Computed values

| formula | symmetry | case | experiment | theory | result |
|---|---|---|---|---|---|
| B3O2F5 | No. 9 | - | - | HSE06 | calculated E_g^dir 10.92 eV |
| wurtzite BP | No. 186 | - | BP (F-43m): smallest direct gap = 4.25 eV (film, photo- and electroreflectance) | HSE06 | calculated E_g^dir 3.62 eV |
| InGaSe3 | Cc | - | - | HSE06 | calculated E_g^dir 1.76 eV |
| h-BN-type MgO | - | spin-paired calculation | MgO (Fm-3m): band gap = 7.8 eV | r2SCAN | calculated E_g^dir 4.09 eV |
| In2AsSe | No. 164 | - | - | HSE06+D3 | calculated E_g^dir 0.44 eV; bandgap calculated with spin–orbit coupling (SOC) 0.38 eV; mass density 5.67 g/cm³; energy relative to competing phases 48 meV/atom |
| La2O2Te | P-3m1 | - | - | HSE06 | calculated E_g^dir 2.14 eV; bandgap calculated with spin–orbit coupling (SOC) 1.73 eV; mass density 6.48 g/cm³; energy relative to competing phases 108 meV/atom |
| HfSe2S | P21/m | - | - | HSE06 | calculated E_g^dir 1.27 eV; bandgap calculated with spin–orbit coupling (SOC) 1.03 eV |
| beta-GaO(OH) | Pmn21 | - | GaO(OH) (α, orthorhombic, Pnma): optical gap = 5.27 eV (direct allowed, sol-gel film on quartz annealed at 300 C, UV-VIS absorption) | r2SCAN | calculated E_g^dir 4.02 eV |
| HgSrBaGe | No. 129 | - | - | HSE06 | calculated E_g^dir 0.59 eV |
| Nb3YS6 | No. 182 | - | - | HSE06 | calculated E_g^dir 1.58 eV |
| stannite ZnAg2SiSe4 | No. 121 | - | - | HSEsol | calculated E_g^dir 1.43 eV; mass density 5.52 g/cm³; energy relative to competing phases 28 meV/atom |
| braggite Pt3PdS4 | - | - | - | HSE06 | calculated E_g^dir 1.35 eV; mass density 10.01 g/cm³; energy relative to competing phases 39 meV/atom |
| MoSiP3 | No. 164 | - | - | HSE06 | calculated E_g^dir 1.13 eV |
| Ga2BeGeN4 | No. 7 | - | - | HSE06 | calculated E_g^dir 4.08 eV |
| Cu2RbSiS2F3 | No. 81 | - | - | HSE06 | calculated E_g^dir 2.40 eV; bandgap calculated with spin–orbit coupling (SOC) 2.02 eV; mass density 2.67 g/cm³; energy relative to competing phases 87 meV/atom |
| 6H-MgRbH3 | - | - | - | HSE06 | calculated E_g^dir 3.97 eV |
| BeLu6I12 | No. 148 | - | - | HSE06 | calculated E_g^dir 1.33 eV |
| (BF3)(SOClF)(CF4)2 | P1 | - | - | HSE06 | calculated E_g^dir 6.06 eV |
| ScCuPbTe3 | No. 63 | - | - | HSE06 | calculated E_g^dir 1.25 eV |
| AgNO3 | P212121 | - | AgNO3 (Pbca): density = 4.35 g/cm³ (298 K) | HSE06+D3 | calculated E_g^dir 4.35 eV; mass density 4.32 g/cm³; energy relative to competing phases 12 meV/atom |
| Al2AgKTe4 | No. 142 | - | - | HSE06 | calculated E_g^dir 2.61 eV |
| Ni2In-type PtCs2 | No. 194 | - | - | HSE06 | calculated E_g^dir 1.86 eV |
| HgBi2S4 | No. 12 | - | - | r2SCAN+D4 | calculated E_g^dir 1.36 eV |
| monoclinic NbYO4 | - | - | optical gap = 4.4 eV (luminescence excitation spectrum), band gap = 4.1 eV (powder, absorption edge and luminescence excitation) | HSE06 | calculated E_g^dir 5.38 eV; bandgap calculated with spin–orbit coupling (SOC) 5.24 eV |